Relaxed structures from a DFT study of Ir on Ga's site in Ga2O3 (R-3c)

They can include metastable forms and reference structures, such as a clean host or a free molecule. Learned potentials proposed many of the starting structures, and made any amorphous part.

A periodic cell (Ga31IrO48, charge +1, net moment 1 μB), relaxed in HSE06 with forces of up to 0.26 eV/Å left:
80
Lattice="-4.9855 -8.6352 0 -9.971 0 0 -4.9855 -2.8784 -8.9624" pbc="T T T"
Ga -14.954 -8.638 -8.675
Ga -9.983 -8.622 -8.676
Ga -12.44 -4.311 -8.68
Ga -7.481 -4.347 -8.681
O -13.969 -10.082 -7.85
O -8.996 -10.063 -7.858
O -16.692 -8.757 -7.852
O -14.192 -7.067 -7.852
O -11.711 -8.774 -7.839
O -9.217 -7.064 -7.847
O -11.477 -5.755 -7.849
O -6.484 -5.764 -7.844
O -9.209 -4.45 -7.846
O -14.176 -4.444 -7.849
O -6.707 -2.78 -7.848
O -11.706 -2.738 -7.843
Ga -12.45 -7.189 -7.025
Ga -7.486 -7.191 -7.024
Ga -9.967 -2.892 -7.026
Ir -4.987 -2.885 -6.889
Ga -17.396 -10.04 -6.445
Ga -12.514 -10.04 -6.433
Ga -14.951 -5.819 -6.441
Ga -9.968 -5.757 -6.43
O -15.694 -10.205 -5.604
O -10.749 -10.194 -5.595
O -13.23 -8.492 -5.6
O -8.234 -8.514 -5.61
O -15.941 -7.212 -5.601
O -10.951 -7.195 -5.605
O -13.221 -5.885 -5.611
O -8.231 -5.889 -5.607
O -10.727 -4.19 -5.608
O -5.731 -4.219 -5.598
O -13.432 -2.862 -5.608
O -8.447 -2.877 -5.614
Ga -14.956 -8.636 -4.76
Ga -9.954 -8.607 -4.772
Ga -12.448 -4.346 -4.771
Ga -7.507 -4.32 -4.771
Ga -12.462 -7.204 -4.184
Ga -7.469 -7.192 -4.186
Ga -9.977 -2.875 -4.187
Ga -4.99 -2.877 -4.045
O -11.473 -8.645 -3.375
O -6.496 -8.633 -3.36
O -14.196 -7.325 -3.358
O -9.205 -7.325 -3.364
O -11.71 -5.632 -3.364
O -6.717 -5.615 -3.374
O -8.993 -4.313 -3.367
O -4.004 -4.327 -3.363
O -11.718 -3.009 -3.377
O -6.733 -3.004 -3.359
O -9.217 -1.311 -3.362
O -4.217 -1.305 -3.36
Ga -9.97 -5.758 -2.547
Ga -4.989 -5.771 -2.535
Ga -7.487 -1.427 -2.535
Ga -2.475 -1.438 -2.536
Ga -14.956 -8.637 -1.938
Ga -9.964 -8.632 -1.938
Ga -12.461 -4.326 -1.939
Ga -7.483 -4.317 -1.938
O -13.216 -8.766 -1.124
O -8.226 -8.768 -1.115
O -10.722 -7.069 -1.127
O -5.746 -7.071 -1.12
O -13.446 -5.76 -1.12
O -8.461 -5.755 -1.128
O -10.725 -4.455 -1.13
O -5.742 -4.448 -1.127
O -3.251 -2.757 -1.129
O -8.234 -2.748 -1.12
O -10.947 -1.447 -1.123
O -5.959 -1.441 -1.129
Ga -12.456 -7.197 -0.319
Ga -7.483 -7.187 -0.319
Ga -9.971 -2.891 -0.32
Ga -4.984 -2.881 -0.295

A periodic cell (Ga31IrO48), relaxed in HSE06 with forces of up to 0.27 eV/Å left:
80
Lattice="-4.9855 -8.6352 0 -9.971 0 0 -4.9855 -2.8784 -8.9624" pbc="T T T"
Ga -14.954 -8.636 -8.674
Ga -9.974 -8.631 -8.669
Ga -12.456 -4.317 -8.668
Ga -7.478 -4.325 -8.669
O -8.955 -10.029 -7.868
O -14.176 -4.5 -7.866
O -6.776 -2.743 -7.867
O -13.99 -10.075 -7.848
O -11.706 -8.761 -7.845
O -16.681 -8.75 -7.847
O -14.191 -7.081 -7.848
O -9.213 -7.061 -7.846
O -11.477 -5.761 -7.848
O -6.497 -5.761 -7.846
O -9.216 -4.448 -7.846
O -11.703 -2.748 -7.846
Ga -12.455 -7.197 -7.023
Ga -7.479 -7.192 -7.023
Ga -9.971 -2.885 -7.023
Ir -4.979 -2.877 -6.884
Ga -17.425 -10.054 -6.449
Ga -12.492 -10.067 -6.449
Ga -14.946 -5.79 -6.448
Ga -9.969 -5.759 -6.433
O -15.704 -10.204 -5.604
O -10.764 -10.175 -5.575
O -13.225 -8.505 -5.602
O -8.232 -8.508 -5.604
O -15.935 -7.204 -5.602
O -10.949 -7.193 -5.603
O -13.216 -5.891 -5.604
O -8.235 -5.891 -5.604
O -10.722 -4.195 -5.605
O -5.747 -4.238 -5.576
O -13.396 -2.863 -5.573
O -8.458 -2.88 -5.603
Ga -14.954 -8.637 -4.772
Ga -9.96 -8.615 -4.773
Ga -12.446 -4.339 -4.772
Ga -7.5 -4.323 -4.772
Ga -12.463 -7.203 -4.188
Ga -7.47 -7.196 -4.188
Ga -9.972 -2.874 -4.188
Ga -4.982 -2.879 -4.123
O -11.481 -8.638 -3.362
O -6.495 -8.634 -3.362
O -14.195 -7.325 -3.361
O -9.21 -7.322 -3.367
O -11.704 -5.63 -3.366
O -6.719 -5.627 -3.362
O -8.992 -4.319 -3.368
O -4 -4.321 -3.361
O -11.704 -3.006 -3.361
O -6.722 -3.009 -3.361
O -9.215 -1.31 -3.361
O -4.226 -1.307 -3.361
Ga -9.969 -5.758 -2.541
Ga -4.981 -5.763 -2.536
Ga -7.482 -1.441 -2.536
Ga -2.487 -1.436 -2.536
Ga -14.954 -8.637 -1.934
Ga -9.975 -8.634 -1.942
Ga -12.456 -4.316 -1.942
Ga -7.476 -4.326 -1.942
O -13.217 -8.772 -1.124
O -8.242 -8.766 -1.136
O -10.733 -7.067 -1.127
O -5.737 -7.067 -1.125
O -13.437 -5.75 -1.134
O -8.456 -5.766 -1.126
O -10.718 -4.446 -1.128
O -5.737 -4.449 -1.125
O -8.229 -2.76 -1.135
O -3.25 -2.752 -1.125
O -10.954 -1.44 -1.124
O -5.963 -1.443 -1.124
Ga -12.471 -7.196 -0.307
Ga -7.474 -7.207 -0.307
Ga -9.963 -2.874 -0.306
Ga -4.983 -2.88 -0.297

A periodic cell (Ga31IrO48, charge +4, net moment 2 μB), relaxed in DD-RSH-CAM with forces of up to 0.11 eV/Å left:
80
Lattice="-4.9855 -8.6352 0 -9.971 0 0 -4.9855 -2.8784 -8.9624" pbc="T T T"
Ga -7.515 -4.466 -8.762
Ga -14.968 -8.634 -8.675
Ga -10.055 -8.575 -8.73
Ga -12.362 -4.279 -8.749
O -13.935 -10.078 -7.865
O -16.728 -8.792 -7.856
O -9.242 -7.084 -7.859
O -14.208 -7.028 -7.862
O -11.482 -5.725 -7.864
O -9.192 -4.47 -7.866
O -9.175 -10.185 -7.808
O -11.743 -8.784 -7.833
O -6.459 -5.786 -7.848
O -6.573 -2.915 -7.802
O -11.707 -2.706 -7.837
O -14.139 -4.27 -7.749
Ga -7.523 -7.207 -7.025
Ga -12.447 -7.141 -7.028
Ga -9.925 -2.912 -7.039
Ir -4.923 -2.885 -6.817
Ga -17.262 -10.021 -6.388
Ga -12.573 -9.923 -6.39
Ga -14.988 -5.916 -6.405
Ga -9.966 -5.756 -6.427
O -8.353 -2.883 -5.708
O -15.606 -10.211 -5.583
O -10.763 -10.234 -5.624
O -8.25 -8.555 -5.65
O -13.259 -8.423 -5.576
O -15.972 -7.26 -5.585
O -10.959 -7.19 -5.618
O -8.222 -5.899 -5.62
O -13.24 -5.844 -5.647
O -10.705 -4.172 -5.616
O -5.678 -4.212 -5.631
O -13.415 -2.807 -5.595
Ga -9.949 -8.586 -4.766
Ga -12.426 -4.357 -4.761
Ga -7.521 -4.326 -4.762
Ga -14.954 -8.628 -4.694
Ga -12.461 -7.205 -4.181
Ga -7.464 -7.186 -4.186
Ga -9.992 -2.872 -4.179
Ga -4.988 -2.868 -3.89
O -11.465 -8.646 -3.393
O -9.194 -7.328 -3.375
O -11.723 -5.633 -3.372
O -6.719 -5.607 -3.386
O -8.992 -4.292 -3.386
O -4.005 -4.339 -3.36
O -11.726 -3.012 -3.384
O -6.748 -2.997 -3.358
O -4.209 -1.287 -3.354
O -6.494 -8.632 -3.339
O -14.199 -7.324 -3.328
O -9.216 -1.313 -3.346
Ga -9.97 -5.756 -2.577
Ga -5.006 -5.778 -2.551
Ga -7.493 -1.403 -2.553
Ga -2.462 -1.44 -2.56
Ga -9.937 -8.637 -1.951
Ga -12.491 -4.358 -1.95
Ga -7.497 -4.278 -1.954
Ga -14.957 -8.636 -1.916
O -8.494 -5.696 -1.153
O -3.268 -2.779 -1.157
O -5.949 -1.442 -1.152
O -8.199 -8.778 -1.088
O -13.21 -8.743 -1.095
O -10.678 -7.074 -1.141
O -5.788 -7.102 -1.05
O -13.481 -5.795 -1.087
O -10.765 -4.502 -1.146
O -5.76 -4.447 -1.147
O -8.252 -2.713 -1.09
O -10.925 -1.461 -1.071
Ga -12.383 -7.182 -0.38
Ga -7.573 -7.118 -0.396
Ga -9.997 -2.982 -0.389
Ga -5 -2.89 -0.287

A periodic cell (Ga31IrO48, charge +3, net moment 3 μB), relaxed in DD-RSH-CAM:
80
Lattice="-4.9855 -8.6352 0 -9.971 0 0 -4.9855 -2.8784 -8.9624" pbc="T T T"
Ga -14.954 -8.636 -8.675
Ga -10.029 -8.593 -8.723
Ga -7.485 -4.393 -8.725
Ga -12.393 -4.289 -8.723
O -13.942 -10.088 -7.858
O -16.716 -8.783 -7.858
O -9.233 -7.08 -7.856
O -14.203 -7.032 -7.859
O -11.482 -5.734 -7.858
O -9.19 -4.457 -7.856
O -9.126 -10.142 -7.789
O -11.732 -8.785 -7.843
O -6.463 -5.77 -7.844
O -14.185 -4.294 -7.788
O -6.589 -2.834 -7.791
O -11.711 -2.714 -7.844
Ga -12.446 -7.164 -7.026
Ga -7.511 -7.2 -7.026
Ga -9.948 -2.908 -7.026
Ir -4.982 -2.88 -6.878
Ga -17.323 -10.031 -6.413
Ga -12.561 -9.99 -6.412
Ga -14.978 -5.888 -6.412
Ga -9.969 -5.758 -6.43
O -15.653 -10.209 -5.594
O -10.762 -10.236 -5.618
O -13.246 -8.46 -5.593
O -8.248 -8.54 -5.634
O -15.964 -7.245 -5.593
O -10.957 -7.198 -5.615
O -13.236 -5.862 -5.634
O -8.227 -5.896 -5.616
O -10.723 -4.184 -5.616
O -5.695 -4.208 -5.621
O -8.421 -2.878 -5.635
O -13.448 -2.833 -5.62
Ga -9.949 -8.594 -4.761
Ga -12.435 -4.357 -4.76
Ga -7.522 -4.324 -4.761
Ga -14.954 -8.637 -4.72
Ga -12.462 -7.209 -4.189
Ga -7.465 -7.191 -4.188
Ga -9.979 -2.873 -4.189
Ga -4.984 -2.879 -3.954
O -11.465 -8.648 -3.389
O -9.195 -7.33 -3.368
O -11.719 -5.639 -3.367
O -6.719 -5.607 -3.389
O -8.992 -4.302 -3.368
O -4.001 -4.339 -3.357
O -11.721 -3.016 -3.388
O -6.738 -3 -3.356
O -4.209 -1.299 -3.355
O -6.494 -8.634 -3.348
O -14.196 -7.327 -3.347
O -9.216 -1.309 -3.348
Ga -9.969 -5.758 -2.564
Ga -5.003 -5.782 -2.547
Ga -7.488 -1.411 -2.546
Ga -2.458 -1.446 -2.548
Ga -14.955 -8.637 -1.928
Ga -9.938 -8.64 -1.945
Ga -12.48 -4.346 -1.945
Ga -7.49 -4.29 -1.945
O -8.198 -8.771 -1.091
O -13.21 -8.743 -1.101
O -10.681 -7.074 -1.137
O -5.767 -7.075 -1.101
O -13.463 -5.788 -1.09
O -8.477 -5.717 -1.137
O -10.751 -4.489 -1.138
O -5.748 -4.442 -1.141
O -3.251 -2.766 -1.14
O -8.248 -2.719 -1.092
O -10.933 -1.461 -1.101
O -5.952 -1.438 -1.139
Ga -12.388 -7.186 -0.366
Ga -7.524 -7.14 -0.367
Ga -9.997 -2.951 -0.368
Ga -4.984 -2.881 -0.288

A periodic cell (Ga31IrO48, charge +2, net moment 2 μB), relaxed in DD-RSH-CAM with forces of up to 0.59 eV/Å left:
80
Lattice="-4.9855 -8.6352 0 -9.971 0 0 -4.9855 -2.8784 -8.9624" pbc="T T T"
Ga -14.958 -8.642 -8.678
Ga -9.985 -8.628 -8.68
Ga -7.492 -4.393 -8.729
Ga -12.437 -4.302 -8.692
O -13.931 -10.09 -7.853
O -16.698 -8.761 -7.854
O -14.194 -7.058 -7.856
O -9.222 -7.069 -7.85
O -6.477 -5.767 -7.858
O -11.476 -5.746 -7.853
O -9.19 -4.451 -7.853
O -9.014 -10.093 -7.843
O -11.721 -8.794 -7.839
O -14.172 -4.399 -7.795
O -6.573 -2.831 -7.813
O -11.7 -2.73 -7.842
Ga -12.442 -7.175 -7.025
Ga -7.495 -7.189 -7.022
Ga -9.955 -2.899 -7.03
Ir -4.985 -2.892 -6.87
Ga -17.368 -10.025 -6.454
Ga -12.538 -9.994 -6.398
Ga -14.947 -5.851 -6.441
Ga -9.968 -5.758 -6.432
O -15.68 -10.206 -5.607
O -10.754 -10.204 -5.599
O -13.244 -8.467 -5.59
O -8.234 -8.519 -5.615
O -15.949 -7.217 -5.598
O -10.954 -7.196 -5.613
O -13.216 -5.879 -5.614
O -8.23 -5.888 -5.612
O -10.724 -4.184 -5.615
O -5.708 -4.224 -5.625
O -8.424 -2.875 -5.631
O -13.463 -2.848 -5.63
Ga -9.953 -8.598 -4.769
Ga -12.439 -4.357 -4.758
Ga -7.515 -4.324 -4.76
Ga -14.966 -8.632 -4.74
Ga -12.468 -7.205 -4.185
Ga -7.47 -7.19 -4.192
Ga -9.981 -2.872 -4.197
Ga -4.992 -2.864 -3.987
O -11.471 -8.644 -3.381
O -6.498 -8.632 -3.356
O -9.205 -7.326 -3.363
O -11.718 -5.633 -3.364
O -6.722 -5.608 -3.38
O -8.994 -4.305 -3.374
O -4.009 -4.327 -3.366
O -11.725 -3.013 -3.392
O -6.739 -3 -3.354
O -9.221 -1.309 -3.363
O -14.203 -7.325 -3.349
O -4.213 -1.296 -3.349
Ga -9.974 -5.755 -2.555
Ga -5 -5.775 -2.532
Ga -7.494 -1.413 -2.536
Ga -2.466 -1.442 -2.549
Ga -14.959 -8.637 -1.936
Ga -9.959 -8.635 -1.935
Ga -12.473 -4.339 -1.943
Ga -7.486 -4.298 -1.941
O -13.217 -8.767 -1.123
O -8.206 -8.766 -1.091
O -10.712 -7.071 -1.122
O -5.761 -7.078 -1.109
O -13.457 -5.771 -1.113
O -8.478 -5.728 -1.135
O -10.738 -4.468 -1.139
O -5.75 -4.456 -1.125
O -3.261 -2.763 -1.145
O -8.245 -2.737 -1.105
O -10.946 -1.457 -1.117
O -5.96 -1.441 -1.129
Ga -7.509 -7.141 -0.359
Ga -12.449 -7.2 -0.325
Ga -9.983 -2.922 -0.34
Ga -4.995 -2.889 -0.288

A periodic cell (Ga31IrO48, charge +1, net moment 1 μB), relaxed in DD-RSH-CAM with forces of up to 0.39 eV/Å left:
80
Lattice="-4.9855 -8.6352 0 -9.971 0 0 -4.9855 -2.8784 -8.9624" pbc="T T T"
Ga -14.954 -8.637 -8.679
Ga -9.983 -8.622 -8.681
Ga -12.44 -4.312 -8.684
Ga -7.481 -4.347 -8.685
O -8.996 -10.062 -7.856
O -16.692 -8.758 -7.85
O -14.192 -7.066 -7.851
O -13.968 -10.082 -7.85
O -11.711 -8.774 -7.84
O -9.217 -7.065 -7.847
O -11.477 -5.755 -7.849
O -6.484 -5.764 -7.845
O -9.209 -4.45 -7.846
O -14.175 -4.442 -7.848
O -6.708 -2.78 -7.846
O -11.706 -2.738 -7.843
Ga -12.45 -7.189 -7.021
Ga -7.486 -7.191 -7.02
Ga -9.967 -2.891 -7.021
Ir -4.987 -2.884 -6.886
Ga -17.396 -10.04 -6.449
Ga -12.514 -10.041 -6.438
Ga -14.951 -5.819 -6.446
Ga -9.968 -5.758 -6.434
O -15.696 -10.205 -5.603
O -10.745 -10.195 -5.602
O -13.229 -8.494 -5.6
O -8.233 -8.514 -5.61
O -15.941 -7.211 -5.6
O -10.95 -7.195 -5.605
O -13.221 -5.886 -5.611
O -8.231 -5.889 -5.606
O -10.727 -4.19 -5.607
O -5.732 -4.215 -5.605
O -13.435 -2.865 -5.614
O -8.449 -2.877 -5.613
Ga -14.956 -8.636 -4.756
Ga -9.953 -8.606 -4.767
Ga -12.448 -4.347 -4.767
Ga -7.508 -4.32 -4.767
Ga -12.462 -7.205 -4.189
Ga -7.468 -7.192 -4.19
Ga -9.978 -2.875 -4.191
Ga -4.99 -2.877 -4.049
O -11.472 -8.645 -3.375
O -6.496 -8.633 -3.36
O -14.196 -7.325 -3.359
O -9.205 -7.325 -3.364
O -11.711 -5.632 -3.364
O -6.717 -5.614 -3.374
O -8.993 -4.312 -3.367
O -4.005 -4.325 -3.363
O -11.719 -3.009 -3.378
O -6.731 -3.003 -3.358
O -9.217 -1.311 -3.362
O -4.218 -1.306 -3.359
Ga -9.97 -5.757 -2.543
Ga -4.988 -5.771 -2.531
Ga -7.487 -1.428 -2.531
Ga -2.476 -1.438 -2.532
Ga -14.956 -8.637 -1.942
Ga -9.964 -8.633 -1.941
Ga -12.461 -4.326 -1.943
Ga -7.482 -4.317 -1.942
O -13.216 -8.766 -1.124
O -8.226 -8.768 -1.115
O -10.722 -7.069 -1.127
O -5.746 -7.071 -1.121
O -13.446 -5.761 -1.12
O -8.461 -5.755 -1.127
O -10.725 -4.455 -1.13
O -5.742 -4.448 -1.127
O -3.25 -2.757 -1.129
O -8.234 -2.748 -1.12
O -10.948 -1.447 -1.123
O -5.959 -1.442 -1.127
Ga -12.455 -7.197 -0.315
Ga -7.482 -7.187 -0.315
Ga -9.971 -2.891 -0.316
Ga -4.984 -2.881 -0.289

A periodic cell (Ga31IrO48), relaxed in DD-RSH-CAM with forces of up to 0.29 eV/Å left:
80
Lattice="-4.9855 -8.6352 0 -9.971 0 0 -4.9855 -2.8784 -8.9624" pbc="T T T"
Ga -14.954 -8.636 -8.676
Ga -9.973 -8.631 -8.673
Ga -12.456 -4.317 -8.673
Ga -7.478 -4.325 -8.673
O -8.953 -10.026 -7.87
O -14.174 -4.502 -7.867
O -6.779 -2.743 -7.869
O -13.989 -10.074 -7.846
O -16.681 -8.75 -7.846
O -11.706 -8.761 -7.845
O -14.192 -7.081 -7.846
O -9.212 -7.06 -7.846
O -11.477 -5.761 -7.848
O -6.496 -5.76 -7.846
O -9.216 -4.448 -7.845
O -11.703 -2.748 -7.845
Ga -12.455 -7.197 -7.019
Ga -7.479 -7.192 -7.019
Ga -9.971 -2.884 -7.019
Ir -4.98 -2.876 -6.882
Ga -17.426 -10.055 -6.453
Ga -12.491 -10.067 -6.453
Ga -14.946 -5.788 -6.452
Ga -9.969 -5.759 -6.437
O -15.705 -10.204 -5.603
O -10.761 -10.176 -5.577
O -13.224 -8.506 -5.602
O -8.232 -8.508 -5.604
O -15.935 -7.203 -5.602
O -10.949 -7.193 -5.603
O -13.216 -5.891 -5.604
O -8.235 -5.891 -5.604
O -10.723 -4.195 -5.605
O -5.748 -4.235 -5.578
O -13.398 -2.866 -5.576
O -8.459 -2.88 -5.603
Ga -14.954 -8.637 -4.768
Ga -9.96 -8.615 -4.768
Ga -12.446 -4.338 -4.768
Ga -7.499 -4.323 -4.768
Ga -12.464 -7.203 -4.192
Ga -7.47 -7.196 -4.192
Ga -9.972 -2.875 -4.193
Ga -4.983 -2.879 -4.125
O -11.481 -8.638 -3.362
O -6.495 -8.634 -3.363
O -14.195 -7.325 -3.362
O -9.211 -7.322 -3.368
O -11.704 -5.629 -3.367
O -6.719 -5.626 -3.362
O -8.991 -4.319 -3.368
O -4.001 -4.32 -3.361
O -11.704 -3.006 -3.361
O -6.721 -3.009 -3.36
O -9.215 -1.31 -3.362
O -4.226 -1.308 -3.36
Ga -9.968 -5.758 -2.536
Ga -4.98 -5.763 -2.532
Ga -7.482 -1.44 -2.532
Ga -2.487 -1.435 -2.532
Ga -14.955 -8.637 -1.938
Ga -9.975 -8.634 -1.946
Ga -12.456 -4.316 -1.946
Ga -7.476 -4.326 -1.946
O -13.217 -8.772 -1.124
O -8.242 -8.767 -1.137
O -10.733 -7.067 -1.127
O -5.738 -7.068 -1.125
O -13.437 -5.75 -1.135
O -8.456 -5.766 -1.126
O -10.718 -4.447 -1.127
O -5.737 -4.449 -1.125
O -8.229 -2.76 -1.136
O -3.25 -2.752 -1.125
O -10.954 -1.44 -1.124
O -5.964 -1.444 -1.123
Ga -12.47 -7.196 -0.302
Ga -7.474 -7.207 -0.302
Ga -9.962 -2.874 -0.302
Ga -4.983 -2.88 -0.292
